Computed values

formula; symmetry; case; theory; remark; total magnetic moment per atom [μ_B/atom]; experimental value
MnGaGe; #129; -; LDA; -; 0.68; saturation moment per atom 0.5533 μB (4.2 K, saturation magnetization)
CoNiHg2; P4/mmm; -; r²SCAN; -; 0.43; -
titanium(III) nitride; #187; -; HSE06; doubtful; 0.47; -
MnZnGe; #139; -; vdW-DF-cx; -; 0.74; -
AuCrS2; R-3m; +2% biaxial strain in the (10-10) plane, other dimensions held; mBEEF; -; 0.00; -
alpha-AuO2F6; -; -; vdW-DF-C09; -; 0.11; -
Co4Rh; #87; biaxially strained by +2% in the (001) plane, cell otherwise fixed; HSE06; -; 1.77; -
CrAl; #63; -; LDA; -; 0.00; -
Pr2Zr2O5S2; #139; -; r²SCAN; -; 0.36; -
CoNiAl2; #8; lattice fixed to that of PtNiAl2; HSE06; -; 0.40; -
V2Fe3Al; #123; -; AM05; -; 0.13; -
EuLa2O4I; P4/mmm; -; r²SCAN; -; 0.75; -
ScCo2Sn; Fm-3m; -; LDA (VWN); -; 0.26; saturation moment per atom 0.255 μB (at 4.2 or 5 K)
SrMoF6; P312; +1.6% biaxial strain in the (11-20) plane; r²SCAN; -; 0.25; -
VSn2I6; #12; -; rVV10; -; 0.33; -
NiAu2In; #123; lattice fixed to that of PdAu2In; HSE06; -; 0.07; -
Mn5Ru; #65; -; PBEsol; doubtful; 0.12; -
nickel cyanamide; #166; biaxially strained by -3% in the (0001) plane; LDA; -; 0.00; -
SrPdMnGe2; F222; -; HISS; -; 0.88; -
Ni4SnSiO8; F-43m; at 4 GPa; r²SCAN; -; 0.57; -
copper(II) metasilicate; #148; -; r²SCAN; -; 0.20; -
Gd2MnFe2; Immm; at 7.5 GPa; PBEsol; -; 2.65; -
Fe2CoSi; #216; lattice fixed to that of Fe2CoGe; HSE06; -; 1.74; unstrained Fe2CoSi (inverse Heusler Xa (Hg2CuTi type), F-43m): saturation moment per atom 1.248 μB
SrRuO4F; C2/m; on the lattice of CaRuO4F; PBEsol; -; 0.14; -